- SnGeSe2 (space group Pmc21), sheet, 1 layer: DFT-PBEsol theoretical smallest direct gap 1.123 eV
- InGa5N6 (space group No. 157): PET-MAD-S 1.6+D3(BJ) (machine-learned potential) formation energy -0.62 eV atom⁻¹
- CoNiSi4 (space group No. 123), neutral vacant Co site, 24 atoms per supercell, pure elements as reference: DFT-PBE formation energy E_f 3.00 eV
- LaNi2As2 (space group No. 129): DFT-PBE DOS within ~0.2 eV of E_F 0.439 states/eV per atom
- MgSn5O6 (space group No. 25): r2SCAN+D3(BJ) theoretical energy band gap 0.24 eV
- ordered CdS0.75Se0.25 (space group No. 156), As substitutional on S (site 3 of 3), substituted fraction x = 1/12: DFT-PBEsol (remark: doubtful: the moment doesn't fit the electron count, so bands are partly filled on this k-mesh) net spin magnetic moment per cell 0.557 μB, highest spin magnetic moment among all atomic sites 0.127 μB
- HfNbCrN3 (space group No. 156), (11-20) surface plane, d_slab = 6.3 Å: DFT (r2SCAN) (remark: doubtful) DOS within ~0.2 eV of E_F 0.664 states/eV per atom
- Ge2SiN4 (space group No. 6), O substitutional on N (site 2 of 8), doped with 12.5% oxygen: AM05 theoretical width of the largest electronic gap close to E_F 1.693 eV, theoretical electronic gap between occupied and empty levels 0.000 eV
- Mo (space group No. 229), substitutional W atom, substituted fraction x = 1/32: DFT-PBE cell parameter a 3.163 Å, mean dopant-site bond length (CN = 8) 2.742 Å, ΔV_atom/V_atom 0.071 %
- BN (space group No. 187), sheet, 3-layer-thick film: HSE06@PBE theoretical energy band gap 5.77 eV [observed: BN (P-6m2): optical gap 6.15 eV (nanostructure, 1 layer, 4 K, deep-UV reflectance contrast)]
- B2 NiAl (space group Pm-3m), (110) surface, 10.2 Å film: PW91 work function Φ 4.80 eV [observed: work function 4.81 eV (CsCl structure (B2), (110) face, photoemission low-energy cutoff)]
- CaCN2 (space group R-3m): DFT-PBE cell parameter a 3.722 Å, lattice constant c 14.87 Å [observed: a = 3.67, c = 14.85 Å (CsCl2I type)]
- PtCu3 (space group No. 10), (100) surface plane, d_slab = 8.4 Å: DFT (r2SCAN) DOS within ~0.2 eV of E_F 0.435 states/eV per atom
- BiSbTe3, Se substitutional on Te (next to 2 Bi and 1 Sb) in a sheet, substituted fraction x = 1/12: DFT-PBE (remark: doubtful) electron affinity (EA) 4.53 eV
- TiW2CN2 (space group No. 187), Mn substitutional on W, substituted fraction x = 1/8: DFT-PBEsol (remark: doubtful) energy of substitution 1.29 eV
- Ir2Pd (space group No. 139), ε_biaxial = -0.8%, strain plane (001): DFT-PBEsol (remark: doubtful: the average over energy may be far from the value at the Fermi level itself, and can even change the other way) DOS within ~0.4 eV of E_F 1.179 states/eV per atom
- In2AlP2As (space group P3m1): RPBE harmonic average of the effective mass of holes over crystal directions 0.186 m₀
- Cu3Al (space group No. 59): DFT-PBE DOS within ~0.2 eV of E_F 0.326 states/eV per atom
- AlZr (space group No. 187), (11-20) surface plane, d_slab = 9.2 Å: DFT-PBE DOS within ~0.2 eV of E_F 0.801 states/eV per atom
- TiAu4 (space group No. 87): DFT (LDA) cell parameter a 6.417 Å, lattice constant c 3.929 Å [observed: a = 6.46, c = 3.976 Å (X-ray diffraction)]
- L10 NiFe, (110) surface plane, d_slab = 5.2 Å: DFT-PBEsol net magnetic moment μ 1.77 μB per atom
- Al3B5N8 (space group No. 8): DFT-PBEsol volume per atom 7.5 Å3/atom
- InGaS3 (space group No. 161), (11-20) surface plane, d_slab = 6.4 Å: DFT (r2SCAN) average nearest-neighbor distance 2.318 Å, slab thickness d between the centres of the outermost atoms 5.766 Å, closest atom–atom distance 2.196 Å
- TiNb2CN2 (space group P-3m1), neutral N-on-C antisite, 24-atom cell: DFT-PBE average outward displacement of the defect's nearest neighbors 0.063 Å, maximum host-atom displacement Δr_max 0.068 Å